When MgVO3 (Cmcm) (-2% biaxial strain in the (010) plane) is calculated with rSCAN, the magnetization M is 0.20 μB per atom.
We ran DFT (r2SCAN) on LaLuAsBi (No. 160) (-1.5% biaxial strain in the (0001) plane) and found that its near-Fermi-level density of states (DOS, window half-width ≈ 0.2 eV) is 0.140 states/eV per atom, its strain energy is 4.969 meV per atom and its avg. in-plane stress (+ = tension) is -1.689 GPa.
When V2Pt3 (Immm) (+1.5% biaxial strain in the (100) plane) is calculated with MACE-MPA-0 (machine-learned potential), the atomic volume is 14.9 Å³ per atom.
We ran DFT (r2SCAN) on HfCr2TiN2 (Pm) (+2.25% shear strain between [100] and [010]) and found that its near-Fermi-level density of states (DOS, window half-width ≈ 0.2 eV) is 0.322 states/eV per atom, its spin polarization P close to the Fermi level is -28.95 % and its largest local magnetic moment (spin contribution) is 1.601 Bohr magnetons.
We ran hybrid DFT (HSE06) on Ga2Al4N3P3 (Cm) (+2% biaxial strain in the (100) plane, other dimensions held) and found that its avg. NN distance rNN is 2.048 angstrom, its d_min(Al–first shell) is 1.897 angstrom and its maximum first-shell bond length around aluminum is 2.040 angstrom.
We ran DFT (r2SCAN) on MoWN2 (P-6m2) and found that its near-Fermi-level density of states (DOS, window half-width ≈ 0.4 eV) is 0.547 states/eV per atom.
Measurements on SrZnO2 (Pnma) find a band gap of 3.95 eV (nanostructure, optical absorption edge). When strontium zincate (No. 166) (+2% biaxial strain in the (10-10) plane) is calculated with hybrid DFT (HSE06), the theoretical bandgap energy is 3.70 eV.
When Zr₄ZnC₂Bi (No. 187) (+2% biaxial strain in the (10-10) plane, other dimensions held) is calculated with MACE-MPA-0 (machine-learned potential), the strain energy is 10.37 meV per atom and the avg. in-plane stress (+ = tension) is 4.422 GPa.